We ran DFT-PBEsol on ζ-Nb2O5 (uniaxial strain ∥ [010]: -1.6%) and found that its lattice constant a is 12.83 Å, its lattice constant b is 4.808 Å, its lattice constant c is 5.583 Å, its density is 5.292 g/cm³, its mean distance to the nearest neighbour is 1.860 Å and its shortest distance from O to its first shell of neighbours is 1.806 Å. When Nb2O5 (C2/c) is measured, a = 12.73 Å (crystal structure determination, on the paper's own axes). When unstrained Nb2O5 (B, C2/c) is measured, the density is 5.29 g/cm³ (X-ray).
We ran optB86b-vdW on SbPbPO6 (P312, no. 149) (with the lattice vectors of SbPbAsO6) and found that its hole mass (harmonic mean over directions) is 0.764 m_e.
We ran CHGNet 0.3.0 (machine-learned potential) on TaSiC2 (Pm) and found that its volume is 12 Å³/atom.
When KScSn2O6 (Amm2) (on the lattice of KScTi2O6) is calculated with DFT-PBEsol, the mean electron effective mass is 0.30 m_e.
We ran PBE+D3+SOC on AsSb (R3m, no. 160) (remark: doubtful) and found that its density of states within about 0.2 eV of the Fermi level is 0.045 states/eV per atom.
We ran MACE-MPA-0 (machine-learned potential) on Ti3Nb3C4 (P-3m1, no. 164) (under 2.5 GPa) and found that its volume is 13 Å³/atom.
When BaB6 (Pm-3m, no. 221) (biaxial ε∥ = +3%, (111) plane) is calculated with revPBE+D3(BJ) (remark: without LO-TO splitting), the highest zone-center phonon frequency is 1076 cm-1.
We ran RPBE on a 2D sheet of MnBiGaTe4 (with the lattice vectors of MnBiInTe4) (remark: doubtful) and found that its work function is 4.8 eV.
When SrCaAsI (Pmm2, no. 25) (biaxial ε∥ = +0.5%, (001) plane) is calculated with PET-OMat-S+D3(BJ) (machine-learned potential), the volume is 44 Å³/atom.
We ran HSE06@PBE on MgZn2O3 (P3m1) (-2% biaxial strain in the (0001) plane) and found that its calculated smallest direct gap is 3.096 eV. Experimentally, MgZn2O3 (alloy, P63mc) has a band gap of 3.99 eV (film, optical transmission).
When Hf3ZrO8 (P1, no. 1) (biaxial ε∥ = -1.5%, (001) plane) is calculated with SCAN, the hole mass (harmonic mean over directions) is 2.142 m_e.
We ran DFT (LDA) on LaMnPO (P4/nmm) (at 4 GPa) and found that its largest spin moment on one atom is 3.623 μB. In experiments on LaMnPO (ZrCuSiAs type, P4/nmm) at ambient pressure, the ordered moment is 3.2 μB (for Mn).
When PbBi (P4/mmm) is calculated with LAK, the density of states within about 0.2 eV of the Fermi level is 0.507 states/eV per atom and the mean Fermi velocity is 10.90 10⁵ m/s.
When Ga4Al2P3As3 (P3m1, no. 156) (uniaxial strain ∥ [11-20]: -1%) is calculated with DFT-PBEsol, the mean electron effective mass is 0.12 m_e.
When AlTaS4 (Cmmm, no. 65) is calculated with DFT-PBE, the calculated band gap is 0.0 eV.
We ran HSE06@PBE on WMoO6 (P4cc) (-1% biaxial strain in the (001) plane) and found that its calculated smallest direct gap is 2.543 eV.